First-principles data

* MgZn3S3Se (Amm2): optB88-vdW average volume per atom 21.6 Å³/atom
* Zr2V3Ir (R-3m): MS-PBEl average volume per atom 16.5 Å³/atom
* SrCdOTe (P63mc): HISS average volume per atom 25.8 Å³/atom
* Mg-Ni-Ga compound MgNi<sub>2</sub>Ga (P4/mmm, no. 123): HSE average volume per atom 12.9 Å³/atom
* SiGe (P21), -3% uniaxial strain along [100]: GFN1-xTB (tight binding) average volume per atom 21.0 Å³/atom
* CsRbSrSe2O8 (R3m): r²SCAN average volume per atom 17.1 Å³/atom
* potassium lithium indium chloride K<sub>2</sub>LiInCl<sub>6</sub> (P-3m1, no. 164): GGA-PBEsol average volume per atom 26.1 Å³/atom
* Cu3Sc2AlO6 (C2/m): r²SCAN average volume per atom 11.8 Å³/atom
* ordered Mg<sub>0.5</sub>Cd<sub>0.5</sub>S<sub>0.5</sub>Se<sub>0.5</sub> (P3m1, no. 156), at 2 GPa: GGA-PBEsol average volume per atom 24.5 Å³/atom
* InV<sub>4</sub>GeN<sub>2</sub> (P-6m2, no. 187): optB86b-vdW average volume per atom 12.3 Å³/atom
* SrCo2Ge2 (I4/mmm): MACE-MPA-0 (machine-learned potential) average volume per atom 17.9 Å³/atom
* lithium copper aluminum selenide LiCuAl<sub>2</sub>Se<sub>4</sub> (I-4, no. 82): rev-vdW-DF2 average volume per atom 22.6 Å³/atom
* yttrium chromium nitride Y<sub>2</sub>CrN (C2/m, no. 12): r²SCAN average volume per atom 20.5 Å³/atom
* ordered In<sub>0.2</sub>Al<sub>0.8</sub>As<sub>0.2</sub>P<sub>0.2</sub>Sb<sub>0.6</sub> (Cm, no. 8): r²SCAN average volume per atom 27.0 Å³/atom
* H<sub>4</sub>SnNBr<sub>3</sub> (R3, no. 146): r2SCAN+rVV10 average volume per atom 22.0 Å³/atom
* cesium sodium rhodium chloride Cs<sub>2</sub>NaRhCl<sub>6</sub> (Fm-3m, no. 225): PBEsol0 average volume per atom 26.3 Å³/atom
* Sc-Rh-Ni-Ga compound ScRhNiGa (F-43m, no. 216): r²SCAN average volume per atom 14.2 Å³/atom
* In3Al2As2Sb3 (R3m): SevenNet-0+D3(BJ) (machine-learned potential) average volume per atom 29.6 Å³/atom
* Ag2ICl (P4/mmm): r²SCAN average volume per atom 25.2 Å³/atom
* calcium titanium oxide CaTiO<sub>3</sub> (R-3, no. 148): SOGGA average volume per atom 11.9 Å³/atom [expt.: CaTiO3 (Pnma): volume 11.18 Å³/atom (diffraction)]
* gallium aluminum nitride GaAl<sub>2</sub>N<sub>3</sub> (Immm, no. 71): GGA-PBEsol average volume per atom 8.7 Å³/atom
* Rh2O3(II)-type In<sub>2</sub>O<sub>3</sub>, +3% biaxial strain in the (001) plane: r²SCAN average volume per atom 12.8 Å³/atom [expt.: unstrained In2O3 (R-3c): volume 12.61 Å³/atom (diffraction)]
* HgCa<sub>2</sub>NSb (P4/mmm, no. 123): HSE12 average volume per atom 21.7 Å³/atom
* Ni<sub>2</sub>YGeAs (Fmm2, no. 42): HSE average volume per atom 15.8 Å³/atom